| formula | space group | case | functional | remark | result | measured |
|---|---|---|---|---|---|---|
| Ba2Ca2As | C2/m | - | r2SCAN meta-GGA | - | maximum local moment m_max 0.14 μ_B; saturation magnetisation μ_0M_s 0.05 T; magnitude of the spin polarization at the Fermi level 6 % | - |
| KRa₂LaO₄ | #65 | - | r2SCAN meta-GGA | - | static relative permittivity 39.5 | - |
| cadmium selenide | #225 | - | r2SCAN+rVV10 | - | theoretical density 7.03 g/cm^3; signed distance to the hull of all other phases (positive above) 59 meV atom⁻¹; cohesion energy 2.68 eV/atom; electronic density of states at the Fermi level N(EF) 0.04 per eV per atom | CdSe (P63mc): density 5.66 g/cm³, cohesive energy 484 kJ/mol (heats of formation) |
| BiSbCl₄ | #79 | - | r2SCAN+rVV10 | - | formation energy -0.92 eV/atom | - |
| ZrTiTe₄ | #10 | - | isotropic Eliashberg theory in PBEsol | - | superconducting Tc within the isotropic approximation to Eliashberg theory 0.1 K | - |
| C15 ThOs₂ | - | - | r2SCAN meta-GGA | - | average volume per atom 19.0 Å³ per atom | volume 19.04 Å³/atom (diffraction) |
| ThGeO4 | I41/amd | - | r2SCAN meta-GGA | - | net magnetization 0.00 μ_B/atom | - |
| K₂MgSnI₆ | #149 | - | r2SCAN meta-GGA | - | ε_elec from r2SCAN 3.90 | - |
| Cu2Th9P2O16 | R-3m | temperature: 300 | r2SCAN meta-GGA | - | κL along the highest-κ direction at room temperature (r2SCAN, BTE) 9.04 W m⁻¹ K⁻¹; isotropic average of the lattice thermal conductivity tensor at room temperature without isotopic disorder (phonon Boltzmann equation, r2SCAN meta-GGA) 7.30 W m⁻¹ K⁻¹; 4ph scattering rate Γ_4ph normalised by the total rate for heat-carrying modes at room temperature (BTE with r2SCAN force constants) 8 %; κ-weighted median phonon MFP (r2SCAN, BTE, 300 K) 30.9 nm | - |
| CaLaSi₂H₂ | #38 | - | r2SCAN meta-GGA | - | bulk resistivity at room temperature 42.1 micro-ohm cm | - |
| TlPt2S3 | P-3m1 | - | r2SCAN+rVV10 | - | average volume per atom 21.3 Å³ per atom | - |
| MoMnRuRh | P4mm | - | r2SCAN meta-GGA | - | √⟨v_F²⟩ 4.34 10⁵ m/s | - |
| CsCl-type CoBe | - | - | r2SCAN meta-GGA | - | calculated band gap Eg 0.00 eV | - |
| Ba₂TiSnO₆ | #38 | - | G0W0 from r2SCAN | - | calculated G0W0 band gap used for the scissor correction of the spectrum 4.14 eV; calculated Eg (G0W0) 4.14 eV | - |
| TlAcSe₂ | #194 | - | r2SCAN meta-GGA | without LO-TO splitting | top zone-centre optical mode 169 cm-1 | - |
| K₂Lu₃Zn₆Ge₄ | #156 | - | r2SCAN meta-GGA | - | signed spin polarisation of the current (majority +, minority −) 0.0 %; lowest plasma frequency ωp along any direction 0.86 eV; maximum plasma frequency over all directions 2.48 eV; bulk resistivity times mean free path, ρ0λ 51.0 10⁻¹⁶ Ω m²; product of bulk resistivity and mean free path along the most favourable axis 37.1 10⁻¹⁶ Ω m²; ρλ figure of merit along the least favorable axis 206.1 10⁻¹⁶ Ω m² | - |
| Cs₃Tl(TeO₃)₂ | #8 | - | HSE06 hybrid DFT | - | average volume per atom 25.8 Å³ per atom | - |
| Lu₃In₃SiF₂₂ | #225 | - | HSE06 hybrid DFT | - | calculated band gap Eg 7.53 eV | - |
| defect chalcopyrite CdGa2S4 | I-4 | - | DD-RSH-CAM with spin-orbit coupling | - | offset of the lowest direct gap above the band gap calculated with DD-RSH-CAM 0.00 eV | - |
| Zr₂WO₆F₂ | #35 | - | r2SCAN+rVV10 | - | net magnetization 0.00 μ_B/atom | - |
| Ni₂AlSi₃ | #115 | - | r2SCAN meta-GGA | - | average volume per atom 13.2 Å³ per atom | - |
| PtPS | #14 | - | r2SCAN meta-GGA | - | net magnetization 0.00 μ_B/atom | - |
| CuCl | I-4 | - | r2SCAN+rVV10 | - | average volume per atom 19.6 Å³ per atom | CuCl (P63mc): volume 21.25 Å³/atom (diffraction) |
| Mg₂CoSn₂ | #141 | - | a learned potential, on a structure that the potential relaxed and DFT didn't | - | volume of the MLFF-optimized structure without DFT optimization 19.57 Å³ per atom; energy of formation ΔEf from a machine-learned interatomic potential at the geometry optimized with that potential rather than DFT -0.182 eV/atom; ML-potential decomposition energy (negative if stable, structure relaxed by the potential and not by DFT) 46 meV atom⁻¹ | - |